Computed values

In experiments on GeP (C2/m), the band gap is 0.9 eV. With r²SCANh, we obtain for monoclinic germanium phosphide [C2/m, no. 12] a calculated smallest direct gap of 1.88 eV.